First-principles data

mBJ gives BaSr2TeSe2 [Cc] (remark: doubtful) a CBM effective mass of 0.46 m_e. r²SCAN predicts that MgCdC3 [P2/m] (1 + 1 superlattice) has an absorption edge at α = 10 μm⁻¹ of 1.962 eV, an optical reflectance for 589 nm light of 37.72 %, an optical constant n at 589 nm of 3.908, a 589 nm extinction coefficient of 1.005, an optical constant n at 193 nm of 1.733 and a 193 nm extinction coefficient of 1.356. GGA-PBEsol gives YNi [P63/mmc] a calculated VBM–CBM gap of 0.00 eV. r²SCAN+SOC gives V2B3 [Cmcm] a DOS near E_F (about ±0.4 eV) of 0.379 states/eV per atom. r²SCAN gives SrPt2GeSi [P4/nmm] (remark: doubtful: the cells may differ in a second way, such as a distortion that only some of them made, so their differences needn't come from the stated change) a DOS near E_F (about ±0.4 eV) of 0.447 states/eV per atom. PET-MAD-S 1.6 (machine-learned potential) gives Ba2LiCuAs2 [C2/m] ((1+1) SL) a Hill shear modulus of 18.16 GPa, a Hill-averaged Young's modulus of 46.47 GPa, a highest zone-center phonon frequency of the computed cell of 548.7 cm^-1, a VRH Poisson's ratio of 0.280, a v_L (polycrystal) of 3.617 km s⁻¹ and a polycrystalline shear wave velocity of 2.000 km s⁻¹. PET-OMat-S (machine-learned potential) gives TaNbN2 [Pmma] ((1+1) SL) a K_0 of 338 GPa. GGA-PBEsol predicts that Ti2AlO [P63/mmc] has a volume per atom of 12.6 A^3/atom. GGA-PBEsol predicts that Y2ZnAl [P4/mmm] has an E_f of -0.41 eV per atom. GFN1-xTB (tight binding) predicts that 3R-niobium diselenide (remark: doubtful: it relaxed to a cell whose proportions differ from the given one's by over 8%) has a volume per atom of 17.7 A^3/atom. Experimentally, it has a volume of 21.62 Å³/atom (diffraction). GGA-PBEsol predicts that Zr4Pt4SiGe3 [Pm] has a volume per atom of 16.6 A^3/atom. TM predicts that SrCaRh2O2 [P-4m2] (1 + 1 superlattice) has a DOS near E_F (about ±0.4 eV) of 0.732 states/eV per atom.